First-principles data

We ran DFT (PBE) on the (112̄0) facet of Al₂GaAs₃ (aluminum gallium arsenide) (P3m1, trigonal) (6.0 Å thick) and found that its calculated band gap is 0.25 eV.
When Pd₃PtGe₂Si₂ (Pm, monoclinic) is calculated with DFT (PBEsol), the volume is 15.3 Å³ per atom.
When a 2D sheet of YI (yttrium iodide) is calculated with DFT (PBEsol), the work function is 4.40 eV.
We ran DFT-LDA on the (110) surface of KF (Fm-3m) (15.0 Å film) and found that its ionization potential is 5.90 eV. Experiment gives KF (Fm-3m) an ionisation energy of 10.44 eV (photoelectric threshold).
When the (111) facet of L12 Ni₃Fe (Pm3̄m, cubic) (6.0 Å thick) is calculated with DFT-LDA, the work function is 5.45 eV.
We ran DFT (PBE) on the Ru_Ir defect in Zr-Ir-Au-Sn compound Zr₂IrAuSn₂ (R3m, rhombohedral) (1/4 substitution) (remark: doubtful: it includes the strain energy of another functional's geometry) and found that its substitution energy is 1.40 eV.
We ran DFT-LDA on MgSiO₃ (C2/m, monoclinic) and found that its volume is 9.0 Å³ per atom. Measurements on MgSiO3 (Pbca) find a volume of 10.40 Å³/atom (diffraction).
When AlGaZnO₄ (aluminum gallium zinc oxide) (R3m, rhombohedral) is calculated with mBJ, the calculated widest gap near the Fermi level is 3.401 eV and the calculated gap between filled and empty levels is 3.401 eV.